{"formula": "BeZn2S3", "sg": "#44", "xc": "DSH", "calculated E_g^dir [eV]": 4.753}
{"formula": "AlGaTe3", "sg": "#9", "case": "+2% biaxial strain in the (100) plane", "xc": "HSE12s", "calculated E_g^dir [eV]": 1.368, "E_strain [meV per atom]": 4.179, "avg. in-plane stress (+ = tension) [GPa]": 0.973}
{"formula": "NaSbSe2", "sg": "#166", "case": "on the lattice of NaGdSe2", "lab value": "unstrained NaSbSe2 (Fm-3m): band gap = 1.3 eV (298 K, approximate)", "xc": "HSE06", "calculated E_g^dir [eV]": 1.394}
{"formula": "Al2SSe2", "sg": "#109", "xc": "HSE06", "calculated E_g^dir [eV]": 3.603}
{"formula": "gamma-P3N5", "sg": "Imm2", "case": "-1% uniaxial strain along [100]", "xc": "SCAN+rVV10", "calculated E_g^dir [eV]": 3.858}
{"formula": "RbLi2YCl6", "sg": "#148", "xc": "WC", "calculated E_g^dir [eV]": 5.311}
{"formula": "NaBaSeF", "sg": "#129", "case": "on the lattice of NaBaTeF", "xc": "DD-PBE0", "calculated E_g^dir [eV]": 3.953}
{"formula": "MgP4O8", "sg": "#2", "xc": "PBEsol+D3(BJ)", "calculated E_g^dir [eV]": 0.949}
{"formula": "α-beryllium oxide", "lab value": "band gap = 10.6 eV (wurtzite)", "xc": "r2SCANh", "calculated E_g^dir [eV]": 9.443}
{"formula": "AsNbO4", "sg": "#88", "xc": "r2SCAN", "calculated E_g^dir [eV]": 2.331}
{"formula": "cadmium sulfide", "sg": "#136", "case": "-3.6% uniaxial strain along [110], other dimensions held", "lab value": "unstrained CdS (greenockite, P63mc): band gap = 2.4 eV", "xc": "evGW@r2SCAN", "calculated E_g^dir [eV]": 2.635}
{"formula": "barium thioaluminate", "sg": "#40", "lab value": "BaAl2S4 (cubic, Pa-3): band gap = 4.1 eV", "xc": "HSE06", "calculated E_g^dir [eV]": 4.541}